Simulation summary

- NiNd2O4 (space group I4/mmm, #139), (110)-plane biaxial strain: -1%: PBEsol cell volume per atom 12.2 Å³ per atom; vs measured: unstrained NiNd2O4 (I4/mmm): volume = 12.96 Å³/atom (diffraction)
- PtPd2Fe (space group Pmmm, #47), -1.6% strain applied along the [010] axis: EAM (force field) cell volume per atom 13.8 Å³ per atom
- rock-salt CdS (space group Fm-3m): optB88-vdW cell volume per atom 20.9 Å³ per atom; vs measured: CdS (F-43m): volume = 24.81 Å³/atom (diffraction)
- TiCoSi (space group P-62m), +0.5% biaxial strain in the (0001) plane: PBE cell volume per atom 13.0 Å³ per atom
- CoFeB2 (space group I-4m2, #119): MACE-MPA-0 (machine-learned potential) cell volume per atom 7.8 Å³ per atom
- SnCaF6 (space group R-3, #148): PBEsol cell volume per atom 17.5 Å³ per atom
- AlW (space group Cmmm, #65): LDA cell volume per atom 14.8 Å³ per atom
- Au2In (space group P63/mmc): PBEsol cell volume per atom 18.8 Å³ per atom